DFT results

| Compound | Space group | System | Theory | Remark | Result | lab value |
|---|---|---|---|---|---|---|
| Hf2ZrTiO8 | Cmm2 | -2% uniaxial strain along [100] | DFT-HSE06 | - | theoretical direct band gap 4.182 eV | - |
| C3Hf2W2 | R-3m, #166 | - | PET-OMat-S (machine-learned potential) | - | bulk modulus 237 GPa | - |
| HfZrSn2O8 | Pmmm | - | MACE-MPA-0 (machine-learned potential) | - | softest optical mode frequency at q = 0 (negative if unstable) 60.53 1/cm | - |
| BiPb2S6Ta | C2/m, #12 | - | RPBE | - | electron effective mass m* 0.27 m_e | - |
| MoO3 | - | sheet, -1% uniaxial strain in its plane, at right angles to a shortest lattice vector | DFT-PBE | - | cell parameter a 3.684 angstrom; unit cell dimension b 3.890 angstrom; average nearest-neighbor distance ⟨d_NN⟩ 1.767 angstrom; geometric thickness (center to center of the outermost atoms) 6.409 angstrom; shortest Mo–X distance (X in the first shell) 1.680 angstrom; distance from Mo to its farthest first-shell neighbor 2.152 angstrom | - |
| BN (boron nitride) | P-6m2, #187 | - | DFT-HSE06 | - | theoretical direct band gap 5.777 eV | BN (hexagonal (h-BN), P63/mmc): smallest direct gap = 6.4 eV (film, 300 K, photocurrent spectroscopy) |
| α-lead(II) oxide | P4/nmm, #129 | biaxial ε_∥ = +0.75%, (001) plane | DFT (LDA) | - | strain energy per atom 0.901 meV per atom; average in-plane stress (σ_xx + σ_yy)/2 (tensile > 0) 1.016 GPa | - |
| ordered Ge0.1875Si0.8125 | Pm, #6 | biaxial ε_∥ = -0.75%, (001) plane | PET-OMat-S (machine-learned potential) | - | volume 20.7 Å^3/atom | - |
| ZrTe2 (zirconium ditelluride) | - | freestanding sheet, uniaxial strain ε_xx = +0.5%, x ∥ shortest lattice vector | DFT-PBEsol | - | density of states within about 0.2 eV of the Fermi energy 0.303 states/eV per atom; strain energy per atom 0.343 meV per atom; in-plane uniaxial stress (+ tensile, − compressive) 0.204 N/m | - |
| O2PbSeTi | P4mm, #99 | - | DFT-HSE06 | - | theoretical bandgap 1.50 eV | - |
| Ba2O6SnTa | P4/mmm, #123 | - | DFT (LDA) | doubtful: it includes the strain energy of another functional's geometry | formation energy -2.95 eV atom⁻¹ | - |
| Hg2SSe | P3m1 | on the lattice of Cd2SSe | PET-MAD-S 1.6 (machine-learned potential) | without LO-TO splitting | highest optical phonon frequency at Γ 274 1/cm | - |
| RhRu4 | I4/mmm, #139 | - | WC | - | density of states within about 0.2 eV of the Fermi energy 1.056 states/eV per atom | - |
| Fe2Pd3Pt3 | P4mm, #99 | cell parameters taken from Fe2Pt3Ni3 | DFT-PBEsol | - | density of states within about 0.2 eV of the Fermi energy 1.098 states/eV per atom; spin polarisation in the vicinity of the Fermi level -41.88 %; largest atomic spin magnetic moment 3.033 Bohr magnetons | - |
| Sb2Te3 (antimony telluride) | - | freestanding sheet | DFT-PBE | - | theoretical bandgap 0.73 eV | - |
| Au3RbSe2 | P-3m1, #164 | - | PBEsol+D3(BJ) | - | bulk modulus 29 GPa | - |